{"formula": "BaLaAg₂O₄", "sg": "P4/mmm", "xc": "r²SCAN", "formation energy from the elements [eV atom⁻¹]": -1.91}
{"formula": "ordered Mg₀.₂₅Zn₀.₇₅O", "sg": "P-43m", "xc": "r²SCAN", "B0 [GPa]": 143}
{"formula": "zircon-type YbVO₄", "xc": "r²SCAN", "V/N [Å³ per atom]": 12.8, "experiment": "volume = 12.87 Å³/atom (diffraction)"}
{"formula": "Be₂CoTe₃", "sg": "Imm2", "xc": "r²SCAN+rVV10", "formation energy from the elements [eV atom⁻¹]": -0.28}
{"formula": "HfTa₇Fe₁₀Sb₈", "sg": "R3m", "xc": "r²SCAN", "formation energy from the elements [eV atom⁻¹]": -0.08}
{"formula": "HfTaAs₂ (11-23) surface", "sg": "P-6m2", "xc": "r²SCAN+rVV10", "work function φ [eV]": 4.07}
{"formula": "CaSi₂B₂O₈", "sg": "P-3", "case": "temperature: 300", "xc": "HSE", "lattice part of the thermal conductivity parallel to c at 300 K (Boltzmann transport theory, HSE06 hybrid DFT) [W/(m·K)]": 7.91}
{"formula": "HfZr2TiPt4", "sg": "P1", "xc": "r²SCAN", "mass density [g/cm³]": 13.48, "energy relative to competing phases [meV atom⁻¹]": 21, "cohesive energy (E_coh) [eV atom⁻¹]": 6.78, "DOS at the Fermi level [per eV per atom]": 0.45}